Calculations on BiLi3 (P63/mmc) (+2.4% [11-20] uniaxial strain) with DFT (LDA) yield a volume of 20.1 Å³/atom.
With DFT-r2SCAN, we obtain for a 2D form of CrTa3Se8 (remark: doubtful) a largest spin moment on one atom of 2.262 μB.
With DFT-r2SCAN, we obtain for Cr (Im-3m) (remark: doubtful) a volume of 11.3 Å³/atom. Experimentally, it has a volume of 11.99 Å³/atom (diffraction).
With DFT-HSE06, we obtain for a sheet of WMoS2Se2 an electron affinity of 3.90 eV.
With rev-vdW-DF2, we obtain for NiCoBi2O6 (P4mm) (-2% [001] uniaxial strain) a mean transverse strain of 0.431 %.
Calculations on Mg2PbSeTe2 (Imm2) with DFT-PBEsol yield a formation energy of -0.65 eV/atom.
With DFT-r2SCAN, we obtain for Al3Cr (Pm-3m) (in the unit cell of CrIr3) a net magnetic moment of 0.69 μB/atom.
Calculations on NaPO3 (R3m) with HSE06@PBE yield a calculated smallest direct gap of 4.986 eV.